DFT results

orthorhombic BaPd2Al5 (Immm), (010) slab, 11.0 Å thick layer by PBEsol => workfunction 3.64 eV
monoclinic Mo2Se3Te (Pm), atomically thin sheet, 1L by rMS-RPBEl (remark: doubtful: the gap is so narrow that the bands may be crossed or inverted) => calculated VBM–CBM gap 0.05 eV; vs measured: Mo2Se3Te (alloy, P63/mmc): optical gap 1.42 eV (1 layer, photoluminescence peak)
orthorhombic CaPtAuAl2 (Fmm2) by HSE06 => bulk modulus K 90 GPa
tetragonal Pd6AuAg (P4/mmm), copper substituting for palladium (Cu_Pd) (next to 4 Ag and 8 Pd), substitution level 1/24 by r2SCAN => lattice constant a 3.937 Å, c 7.944 Å, mean dopant–neighbour distance over the 12 closest atoms 2.759 Å, lattice volume change on a per-atom basis -0.585 %
Cu8Sb, thin film exposing the (110) face, about 11 Å thick, with silver in place of the outermost copper by HISS => N(E) within ~0.2 eV of EF 0.285 states/eV per atom
hexagonal TiCu2Al (P63/mmc), (10-10) slab, 7.1 Å thick layer by PET-OMAD-S (machine-learned potential) => surface energy σ 2.33 J m-2
rhombohedral CsICl6 (R-3m), (11-20) slab, 10.0 Å thick layer by HSE06 => electron affinity χ 4.61 eV
LiTl2GaF6 (P-3m1) by HSE06 => calculated VBM–CBM gap 6.20 eV
In2GaAs3 (Pm), neutral In vacancy (site 2 of 4), 24-atom cell, from the pure elements by r2SCAN+SOC (remark: doubtful: it includes the strain energy of another functional's geometry) => E_f 3.63 eV
InGaNAs (Pmc21), (110) surface, 13.2 Å film by HSE06 => IP 5.51 eV
ZrPtGe (Pnma), (001) surface, 15.3 Å film by HSEsol => N(E) within ~0.2 eV of EF 0.245 states/eV per atom
trigonal VTe2 (P-3m1), manganese substituting for vanadium (Mn_V), substitution level 1/9 by HSE06 (remark: doubtful: it includes the strain energy of another functional's geometry) => substitution energy E_sub 0.59 eV
CaC6 (P63/mmc), neutral Ca interstitial, 42-atom cell, Ca-rich by optB88-vdW (remark: doubtful: it includes the strain energy of another functional's geometry) => E_f 0.37 eV
Zr3TaSe8, neutral Se vacancy (site 3 of 4) in a sheet, 36-atom cell by r2SCAN => vertical distance between the top and bottom atoms 3.627 Å, mean radial displacement of the defect's first coordination shell (positive outward) 0.418 Å, largest displacement magnitude among host-lattice atoms 0.478 Å
triclinic CdHg5SeTe5 (P1), iodine substituting for tellurium (I_Te) (site 1 of 5), substitution level 1/10 by MACE-MPA-0+D3(BJ) (machine-learned potential) => substitution energy E_sub -0.40 eV
monoclinic In3Ga3S2Te4 (Cm), atomically thin sheet, 3 ML by LDA => IP 5.22 eV
rhombohedral RbSr2O6I (R-3), tellurium substituting for iodine (Te_I), substitution level 1/4 by LDA (remark: doubtful: it includes the strain energy of another functional's geometry) => substitution energy E_sub -0.50 eV
orthorhombic BaSnO3 (Imma), sodium substituting for barium (Na_Ba), substitution level 1/6 by optB86b-vdW (remark: doubtful: it includes the strain energy of another functional's geometry) => substitution energy E_sub 5.14 eV
Ge7SSe2Te4 (Cm), neutral Ge-on-Te antisite (site 4 of 4), 42-atom cell, from the pure elements by r2SCAN+SOC (remark: doubtful: it includes the strain energy of another functional's geometry) => E_f 1.43 eV
tetragonal NiCoAl5 (P4/mmm) by r2SCAN => N(E) within ~0.4 eV of EF 0.329 states/eV per atom
RbKAgP (Amm2) by TPSSh => calculated largest gap near EF 1.715 eV, calculated energy gap between occupied and unoccupied states 1.715 eV
tetragonal Ti3Ir4In (P4/mmm), cadmium substituting for indium (Cd_In), substitution level 1/4 by r2SCAN => lattice constant a 4.151 Å, c 7.099 Å, mean dopant–neighbour distance over the 12 closest atoms 2.828 Å, lattice volume change on a per-atom basis -0.154 %
rhombohedral PdNiF6 (R-3), platinum substituting for nickel (Pt_Ni), substitution level 1/4 by r2SCAN => total spin moment per cell 4 μB, largest local magnetic moment (spin contribution) 1.776 μB
monoclinic MgMn2Cl6 (C2/m), atomically thin sheet, 1L by vdW-DF2 (remark: not the ground state) => cleavage energy 0.20 J m-2